Computed values

1. tetragonal Ru2NiAl2 [No. 107], (1 1 0) face, 8.3 Å thick film: r2SCAN surface energy γ 2.10 J/m²
2. hexagonal CePd2In [No. 194], (10-10) face, 4.0 Å thick film: HSE12s calculated VBM–CBM gap 0.00 eV; vs lab value: bulk CePd2In (P63/mmc): band gap 0 eV (a metal, no gap)
3. cubic RhSn2 [No. 225], Bi_Sn defect, sublattice concentration 1/16: r2SCAN (remark: doubtful) substitution energy E_sub 0.49 eV
4. ThCr2Si2-type BaRh2As2 [No. 139], Ru_Rh defect, 10% Ru substitution: r2SCAN lattice parameter along the a axis 4.062 Å, lattice parameter c 12.99 Å, ⟨d⟩ from the doped site to its 4 NNs 2.411 Å, relative change in volume per atom 0.081 %
5. A15 trichromium silicide, Y_Cr defect, sublattice concentration 1/24: r2SCAN lattice parameter along the a axis 4.537 Å, ⟨d⟩ from the doped site to its 14 NNs 2.721 Å, relative change in volume per atom 3.853 %
6. half-Heusler ZrPdGe [F-43m]: mTASK effective mass of electrons 0.70 m_e
7. cubic Ti2WAl [No. 225], (1 1 0) face, 11.1 Å thick film: PBEsol WF 4.49 eV
8. tetragonal Au2InAl3 [No. 115], Mg_In defect, sublattice concentration 1/4: PBEsol substitution energy E_sub -0.45 eV
9. tetragonal PtNi4 [No. 87]: SOGGA11 density of electronic states g(E) within roughly 0.4 eV on either side of the Fermi level 1.603 states/eV per atom, spin polarization near the Fermi level -50.06 %, maximum spin magnetic moment on a single atom 0.640 μB
10. monoclinic TlCuBiCl6 [No. 5], (1 0 0) face, 13.8 Å thick film: r2SCAN+rVV10 magnetic moment 0.11 Bohr magnetons per atom
11. rhombohedral Cd2Zn3S2Te3 [No. 160], Zn_i⁰ defect, 30-site supercell, all Δμ = 0 relative to the elemental phases: r2SCAN+rVV10+SOC (remark: doubtful: it includes the strain energy of another functional's geometry) formation enthalpy 0.91 eV
12. tetragonal K4InBr5 [No. 87]: HISS effective mass of electrons 0.51 m_e
13. RhSi2 [C2/m], Pt substituting for Rh, 1 in 12: HSE06 (remark: doubtful) density of electronic states g(E) within roughly 0.4 eV on either side of the Fermi level 0.180 states/eV per atom
14. AuCoS2 [R-3m], (10-10) surface, 4.8 Å film: HSE06 (remark: doubtful) maximum spin magnetic moment on a single atom 2.075 μB
15. monoclinic Sr6S5Se [No. 12]: LDA (remark: doubtful: it includes the strain energy of another functional's geometry) ΔHf -2.42 eV atom⁻¹
16. trigonal AcCuTeO6 [No. 149], (11-20) face, 10.4 Å thick film: HSE06 electron affinity 5.70 eV
17. Heusler Co2MnGa [Fm-3m], Mg substituting for Co, 1 in 16: SOGGA density of electronic states g(E) within roughly 0.4 eV on either side of the Fermi level 0.741 states/eV per atom, spin polarization near the Fermi level 40.43 %, net spin magnetisation per cell 33.34 μB, maximum spin magnetic moment on a single atom 2.813 μB
18. tetragonal LaPd4P2 [No. 136], N_i⁰ defect, cell size N_atoms = 28: r2SCAN+D3(BJ) density of electronic states g(E) within roughly 0.4 eV on either side of the Fermi level 0.508 states/eV per atom
19. rhombohedral BaSb2B2O7 [No. 155]: PBEsol+D3(BJ) ΔHf -2.28 eV atom⁻¹
20. orthorhombic Cu3AsS4 [No. 31], Hg_Cu defect (site 1 of 2), sublattice concentration 1/12: HSE06 calculated HOMO-LUMO gap 0.000 eV
21. monoclinic In6Ga2As5Sb3 [No. 6], Sn_As defect (site 3 of 5), sublattice concentration 1/10: PBEsol substitution energy E_sub 0.78 eV
22. rhombohedral Sc2Mn3Al [No. 166]: PBEsol ΔHf -0.24 eV atom⁻¹
23. 2H-copper aluminum dioxide [No. 194], Zr_Al defect, sublattice concentration 1/8: BLYP calculated maximum bandgap in the neighbourhood of the Fermi energy 1.856 eV, calculated HOMO-LUMO gap 0.000 eV
24. Sr4ZnIn3 [P4/mmm], (110) surface, 5.6 Å film: HSE06 (remark: doubtful) density of electronic states g(E) within roughly 0.2 eV on either side of the Fermi level 0.606 states/eV per atom
25. tetragonal VIr2 [No. 141], (1 0 1) face, 11.2 Å thick film: LDA (remark: doubtful: it includes the strain energy of another functional's geometry) surface energy γ 3.91 J/m²
26. Mo2SSe3, freestanding sheet: OFR2 (remark: doubtful) valence band maximum below the vacuum level 5.64 eV
27. orthorhombic HfTa2Zr3GaBi2 [No. 38]: r2SCAN density of electronic states g(E) within roughly 0.4 eV on either side of the Fermi level 0.615 states/eV per atom
28. triclinic RbCdGeAs2 [No. 2], (0 0 1) face, 12.2 Å thick film: r2SCAN+SOC (remark: doubtful: it includes the strain energy of another functional's geometry) surface energy γ 0.56 J/m²
29. tetragonal MgLa2InN [No. 123], In_i⁰ defect, 30-site supercell, all Δμ = 0 relative to the elemental phases: rev-vdW-DF2 (remark: doubtful: it includes the strain energy of another functional's geometry) formation enthalpy 2.47 eV
30. monoclinic In2Ti2O7 [No. 12]: r2SCAN ΔHf -2.65 eV atom⁻¹
31. rhombohedral MgAg3Ga3 [No. 166]: HSE06 density of electronic states g(E) within roughly 0.4 eV on either side of the Fermi level 0.273 states/eV per atom
32. 1T-stannic selenide [No. 164], Pb_Sn defect, sublattice concentration 1/9: HSE06 calculated maximum bandgap in the neighbourhood of the Fermi energy 0.586 eV, calculated HOMO-LUMO gap 0.586 eV; vs lab value: undoped SnSe2 (P-3m1): optical gap 1.21 eV (300 K, piezoreflectance)